Simulation summary

With SCAN+rVV10, we obtain for CsH4RbSr (Cmcm) a calculated E_g^dir of 3.264 eV.
Calculations on tetragonal magnesium fluoride (biaxially strained by +1% in the (110) plane) with DD-r2SCANH yield a calculated E_g^dir of 13.53 eV. Measurements on unstrained MgF2 (P42/mnm) find an optical gap of 11.8 eV (single crystal, approximate one-photon absorption edge).
With HSE12s, we obtain for Ca8F8SeTe3 (C2/m) a calculated E_g^dir of 2.464 eV.
Calculations on C8Ge3Si3 (R3m) with DFT-HSE06 yield a calculated E_g^dir of 1.558 eV.
With DFT (LDA), we obtain for chalcopyrite-type zinc tin phosphide (+3% biaxial strain parallel to (110), zero out-of-plane strain) a calculated E_g^dir of 0.243 eV. In experiments on unstrained ZnSnP2 (chalcopyrite, I-42d), the band gap is 1.45 eV.
With DFT-HSE06, we obtain for rock-salt yttrium nitride (Fm-3m) (under uniaxial strain of +1.5% in the [001] direction) a calculated E_g^dir of 1.532 eV, an elastic strain energy of 2.848 meV/atom and a uniaxial stress (tension positive) of 4.071 GPa. When unstrained YN (Fm-3m) is measured, the smallest direct gap is 1.45 eV (powder, optical absorption edge).
Calculations on magnesium metavanadate (C2/m) with DFT-HSE06 yield a calculated E_g^dir of 4.290 eV and a median of the energy distribution of optical transitions of 7.589 eV.
With HISS+SOC, we obtain for BrCs2I5K4 (Amm2) ([001], [010] shear strain component = +1.8%) a calculated E_g^dir of 4.833 eV, a direction-averaged hole mass m_h (harmonic mean) of 1.018 m0, an elastic strain energy of 0.080 meV/atom and a shear stress σ_s of 0.051 GPa.
With r2SCAN0, we obtain for cadmium oxide (P63mc) (at 8 gigapascals) a calculated E_g^dir of 1.880 eV. When CdO (Fm-3m) at ambient pressure is measured, the smallest direct gap is 2.35 eV (295 K).
Calculations on rock-salt KBr (Fm-3m) (-1.5% uniaxial strain along [111]) with DD-RSH-CAM yield a calculated E_g^dir of 7.615 eV. In experiments on unstrained KBr (rock salt, Fm-3m), the band gap is 7.4 eV (mostly low-temperature values).
With PBEsol+D3(BJ), we obtain for rock-salt NaF (Fm-3m) (+0.8% biaxial strain in the (001) plane) a calculated E_g^dir of 6.338 eV. Experiment gives unstrained NaF (Fm-3m) a band gap of 11.5 eV (approximate value).
Calculations on carbon dioxide (P42/mnm) (at 0.5 gigapascals) with DD-r2SCANH yield a calculated E_g^dir of 12.35 eV.
With TASK, we obtain for Cs3SO4H (P-43m) (+2% uniaxial strain along [111], other dimensions held) a calculated E_g^dir of 5.297 eV.
With GW (G0W0@HSE06), we obtain for Sn2SeTe (Pmn21) (+2.4% uniaxial strain along [100]) a calculated E_g^dir of 1.061 eV.
With r2SCAN+D3(BJ), we obtain for C18H15NO2 (P21) (at 1.5 gigapascals) a calculated E_g^dir of 3.354 eV.
Calculations on Na3SeO4F (I4/mcm) with vdW-DF2 yield a calculated E_g^dir of 3.735 eV.
Calculations on C12H4N4S3 (Pna21) (at 1.5 gigapascals) with DD-r2SCANH yield a calculated E_g^dir of 2.405 eV.
Calculations on Sb2Se2Te (R3m) ([11-20], [1-100] shear strain component = +1.5%) with HSE06+D3 yield a calculated E_g^dir of 0.643 eV, an elastic strain energy of 0.465 meV/atom and a shear stress σ_s of 0.482 GPa.
Calculations on LiAcFeH6 (P3m1) (-1.5% uniaxial strain along [0001]) with B3LYP yield a calculated E_g^dir of 3.118 eV.
Calculations on C20H10N4O2 (P-1) (at 4 gigapascals) with M08-SO yield a calculated E_g^dir of 4.001 eV.
Calculations on Li2MgN2Zn (R3m) with HSEsol yield a calculated E_g^dir of 2.608 eV and a direction-averaged hole mass m_h (harmonic mean) of 0.494 m0.
Calculations on B2GaLuO6 (R-3) with DFT-r2SCAN yield a calculated E_g^dir of 5.831 eV.
With r2SCANh, we obtain for MgP2Pb (I-42d) a calculated E_g^dir of 1.229 eV and a median of the energy distribution of optical transitions of 3.851 eV.
With TASK, we obtain for AgCd2GaS4 (Pmn21) (under uniaxial strain of -1.2% in the [001] direction) a calculated E_g^dir of 2.545 eV. As measured, unstrained AgCd2GaS4 (Pmn21) has a band gap of 2.15 eV (300 K).
With DFT-HSE06, we obtain for Al2In3P5 (R3m) (-3% biaxial strain parallel to (11-20), zero out-of-plane strain) a calculated E_g^dir of 2.264 eV. Measurements on Al2In3P5 (alloy, P63mc) find a band gap of 2.23 eV (nanostructure, 300 K, photoluminescence).
With PBE0-1/3, we obtain for CuNaSe (P63/mmc) a calculated E_g^dir of 2.449 eV.
Calculations on delafossite CuO2Sc (R-3m) (biaxially strained by +1.5% in the (0001) plane) with DFT-PBEsol yield a calculated E_g^dir of 2.242 eV. When unstrained CuO2Sc (3-layer polytype, R-3m) is measured, the optical gap is 3.88 eV (powder, UV-vis absorption spectra).
Calculations on C6H6BFO2 (P21/c) (+2% biaxial strain parallel to (010), zero out-of-plane strain) with HSE06+D3 yield a calculated E_g^dir of 5.006 eV, a direction-averaged hole mass m_h (harmonic mean) of 3.558 m0, an elastic strain energy of 0.170 meV/atom and an average in-plane normal stress (+ tensile, − compressive) of 0.607 GPa.
With DFT-HSE06, we obtain for CoCs2I6Li (P-3m1) a calculated E_g^dir of 2.033 eV.
Calculations on PtN2 (Pa-3) (-0.8% biaxial strain in the (001) plane) with HISS yield a calculated E_g^dir of 3.652 eV.
With DFT-HSE06, we obtain for HfRb4Se4 (I-42m) (keeping the Rb4HfS4 lattice) a calculated E_g^dir of 3.249 eV.
Calculations on Hg3S5Se3Zn5 (P3m1) (+1% biaxial strain parallel to (0001), zero out-of-plane strain) with DFT-HSE06 yield a calculated E_g^dir of 0.740 eV.